Computed values

Q: What does DFT-PBE give for RuCo3Si8 (space group C2/m) (at 20 GPa)?
A: The volume per atom is 12.3 Å^3/atom.

Q: What does SevenNet-0 (machine-learned potential) give for YZnGaO₄ (space group R3m, no. 160)?
A: The C44 is 61.23 GPa, the ν_H is 0.345, the longitudinal wave speed c_L in a polycrystal is 6.356 km/s, the transverse wave speed c_T in a polycrystalline solid is 3.095 km/s and the Θ_D (elastic) is 443.0 K.

Q: What does PBE+D3(BJ) give for AlB₇N₆P₂ (space group Cm, no. 8) (P = 1.5 GPa)?
A: The lattice parameter a is 25.65 angstrom, the lattice constant b is 2.719 angstrom, the c lattice constant is 4.781 angstrom, the density ρ is 2.490 g/cm³, the ⟨d_NN⟩ is 1.532 angstrom and the shortest center-to-vertex distance in the Al coordination polyhedron is 1.704 angstrom.

Q: What does DFT-PBE give for Mo₅Ag (space group P2/m, no. 10)?
A: The lattice parameter a is 2.702 angstrom, the lattice constant b is 4.495 angstrom, the c lattice constant is 7.959 angstrom, the density ρ is 10.10 g/cm³, the ⟨d_NN⟩ is 2.697 angstrom and the β (conventional cell) is 91.89 deg.

Task: estimate the DFT-PBEsol result for HfVS₄ (space group Cmmm, no. 65).
Answer: calculated band gap 0.00 eV

Q: What does DFT-PBE give for ordered In₀.₅Ga₀.₅N (space group P3m1, no. 156)?
A: The volume per atom is 13.9 Å^3/atom.

Task: estimate the DFT (LDA) result for ordered Hf₀.₂₅Ti₀.₇₅Si₂ (space group C222, no. 21) ((001)-plane biaxial strain: +1%).
Answer: distance from Si to its farthest first-shell neighbor 3.288 angstrom and ε_zz (z normal to the (001) plane) -0.401 %

Task: estimate the DFT-r2SCAN result for MoCo₃ (space group Pm3̄m, no. 221) (remark: doubtful).
Answer: volume per atom 11.3 Å^3/atom
Measurements on MoCo3 (P63/mmc) find a volume of 11.69 Å³/atom (diffraction).

Q: What does DFT-r2SCAN give for ordered Sn₂.₂₅Si₀.₇₅O₄ (space group C222, no. 21)?
A: The volume per atom is 14.4 Å^3/atom.

Task: estimate the DFT-PBE result for ordered Mg₀.₅Zn₀.₅Te (space group R3m, no. 160).
Answer: density ρ 4.479 g/cm³, ⟨d_NN⟩ 2.714 angstrom, lattice parameter a 4.477 angstrom, c lattice constant 22.10 angstrom and average of the 4 shortest interatomic distances from the Mg site 2.788 angstrom

Task: estimate the HSE06@PBE result for GaBNP (space group P6̄m2, no. 187) (under biaxial strain of +2.4% in the (0001) plane, other dimensions fixed).
Answer: calculated band gap 0.67 eV

Q: What does PET-OMat-S (machine-learned potential) give for ordered Na₀.₇₅Li₀.₂₅S (space group P3m1, no. 156) ((0001)-plane biaxial strain: -1%)?
A: The elastic strain energy is 1.065 meV per atom and the mean biaxial stress (tension positive) is -0.825 GPa.

Task: estimate the DFT-PBEsol result for TaNb₅C₆ (space group Pmm2, no. 25).
Answer: ΔH_f -0.22 eV/atom

Q: What does DFT-PBE give for MnCo₃ (space group Pm3̄m, no. 221) (lattice fixed to that of IrCo₃) (remark: doubtful)?
A: The maximum atom-resolved spin moment is 2.804 Bohr magnetons.
As measured, unstrained Co0.75Mn0.25 (alloy, Fm-3m) has an ordered moment of 0.6 μB (for Co, average moment).

Q: What does PET-OMat-S (machine-learned potential) give for ordered GaTe₀.₅S₀.₅ (space group R3̄m, no. 166)?
A: The volume per atom is 22.3 Å^3/atom.

Q: What does DFT (LDA) give for ordered In₀.₅Ga₀.₂₅Al₀.₂₅Sb (space group R3m, no. 160) (remark: doubtful: it includes the strain energy of another functional's geometry)?
A: The ΔH_f is -0.07 eV/atom.